Computed values

formula; symmetry; system; functional; result; expt.
O3SbSr; P21/c; -; r2SCAN meta-GGA; "elastic shear modulus 59 GPa; Young's modulus 155 GPa"; -
CeZrSb; I4/mmm; -; r2SCAN meta-GGA; surface energy γ of the lowest-energy face in its most stable termination 0.95 J m-2; -
Mn3Co4Ge6; Cmm2; (001) surface; r2SCAN meta-GGA; surface energy 1.27 J m-2; -
C2SiV5; Cmcm; (150) face; r2SCAN meta-GGA; surface energy 2.54 J m-2; -
CaCTeO5; Pbca; -; r²SCAN+rVV10; average volume per atom 12.5 A^3/atom; volume = 12.92 Å³/atom (diffraction)
In3Pd12Ta; P4/mmm; (001) face, slab: large; learned potential, on a structure that it relaxed and DFT didn't; "machine-learning force field (MLFF) adsorption energy ΔE_ads of H at a geometry relaxed only with the MLFF -0.39 eV; machine-learning force field (MLFF) adsorption energy ΔE_ads of O at a geometry relaxed only with the MLFF 1.39 eV; ΔE_H* − ΔE_O* (ML potential, geometry relaxed by the same potential and not by DFT) -1.78 eV"; -
Ge6Ir4Sr; I-42m; -; RPBE; "ΔE_OH* (RPBE) -0.56 eV; ΔE_OOH* (RPBE) 2.73 eV; DFT-RPBE adsorption energy of OH relative to that of OOH -3.289 eV"; -
Ag2SeSnTe2; Cmc21; -; r²SCANh; "computed direct band gap 0.64 eV; crystallographic density Dx 5.87 g/cm^3; ΔE vs. competing phases 15 meV per atom"; -